DFT results

crystal  space group  system  experimental value  method  remark  result
USbBi  P4/nmm  +1.2% biaxial strain in the (001) plane  -  PET-OMat-S (machine-learned potential)  -  ΔE vs. the undeformed cell 4.081 meV per atom; average in-plane normal stress (+ tensile, − compressive) 1.867 GPa
PtPdRb2O4  Amm2  -  -  r2SCAN+rVV10  -  density of states within about 0.2 eV of the Fermi energy 0.735 states/eV per atom
SrTiO3  I4/m  -  SrTiO3 (Pm-3m): electron mass 1.5 mₑ (a cyclotron mass, at a low temperature, by quantum oscillations, on electron-doped single crystals)  DFT (PBEsol)  -  average electron effective mass 1.83 m₀
Rb3K2LiAs2  R-3m  on the lattice of Rb3K2LiSb2  -  TASK  -  average electron effective mass 0.28 m₀
Ca2Al2O5  Immm  on the lattice of Sr2Al2O5  -  DFT (PBEsol)  doubtful  hole conductivity effective mass (directional harmonic mean) 1.671 m₀
Zr6SiAs2  P-62m  on the lattice of Zr6SiSb2  -  r2SCAN meta-GGA  -  average nearest-neighbor distance ⟨d$_{NN}$⟩ 2.867 Å; As-site bond length averaged over the 9 nearest neighbours 2.986 Å
ZrHf2N  P4/nmm  -  -  HSE06 hybrid DFT  -  theoretical E$_g$ 0.00 eV
C$_8$H$_4$N$_2$  P2$_1$/c  -  -  GAM  -  theoretical minimum direct band gap 3.408 eV
Mo$_3$PtS$_7$Te  Pm  -1.2% uniaxial strain along [100]  -  r2SCAN+D3(BJ)  -  a-axis length 5.582 Å; lattice constant b 3.326 Å; lattice parameter c 12.77 Å; ρ 5.878 g/cm3; average nearest-neighbor distance ⟨d$_{NN}$⟩ 2.396 Å; smallest first-neighbour distance of tellurium 2.708 Å
C$_5$H$_6$IN$_3$O$_2$  P2$_1$2$_1$2$_1$  at 0.5 GPa  -  r2SCAN+D4+SOC  -  average electron effective mass 6.23 m₀
SrLuCuS2Se  Cmcm  -  -  r2SCAN meta-GGA  -  formation energy from the elements -1.86 eV per atom
LiIBr2  P6_3/mmc  -  -  WC  -  C$_{44}$ -2.56 GPa
Sr$_2$ZrNbO$_6$  C2/m  -  -  DFT (PBEsol)  -  theoretical E$_g$ 0.00 eV
BaPd3Ge  I4mm  -  -  PET-MAD-S 1.6 (machine-learned potential)  -  frequency of the lowest Γ-point optical mode (negative values denote imaginary frequencies) 63.94 1/cm
VCu$_8$  I4/mmm  +1.5% uniaxial strain along [001]  -  r2SCAN meta-GGA  not the ground state  density of states within about 0.2 eV of the Fermi energy 0.445 states/eV per atom; spin polarisation near the Fermi level 21.42 %; highest spin magnetic moment among all atomic sites 2.115 Bohr magnetons; ΔE vs. the undeformed cell 0.701 meV per atom; uniaxial normal stress (compression negative) 1.405 GPa
Ba$_4$PbBr$_{10}$  I4/m  -  -  GLLB-SC  doubtful  hole conductivity effective mass (directional harmonic mean) 1.136 m₀
Sr$_2$AuAl  R3m  -  -  MACE-MPA-0 (machine-learned potential)  -  Voigt–Reuss–Hill shear modulus 9.39 GPa; VRH-averaged elastic modulus E 24.19 GPa; C$_{11}$ 42.00 GPa; C$_{12}$ 18.40 GPa; C$_{13}$ 11.64 GPa; C$_{33}$ 19.66 GPa
HfZrO4  I41/a  -  -  DFT-LDA  doubtful: it includes the strain energy of another functional's geometry  formation energy from the elements -3.90 eV per atom
Ni$_2$CoAl$_4$  R$\bar{3}$m  -  -  MACE-MPA-0 (machine-learned potential)  doubtful: it relaxed to a cell whose proportions differ from the given one's by over 8%  frequency of the lowest Γ-point optical mode (negative values denote imaginary frequencies) 120.9 1/cm
MnCu3Al2  P4/mmm  -  -  DFT (PBEsol)  not the ground state  formation energy from the elements -0.08 eV per atom
ZrPo  P6$_3$/mmc  +1.5% uniaxial strain along [1-100]  -  MS1  -  density of states within about 0.2 eV of the Fermi energy 0.310 states/eV per atom; ΔE vs. the undeformed cell 1.357 meV per atom; uniaxial normal stress (compression negative) 1.226 GPa
MnPt$_2$Sb  I4/mmm  on the lattice of MnRh2Sb  -  DFT (PBEsol)  -  orbital magnetic moment μ$_L$ of the most magnetic species -0.009 Bohr magnetons
Zn$_2$Cd$_2$S$_2$SeTe  Amm2  -  -  DFT (PBEsol)  -  average electron effective mass 0.09 m₀
InGa$_3$BP$_5$  R3m  -  -  r2SCAN meta-GGA  -  average electron effective mass 0.20 m₀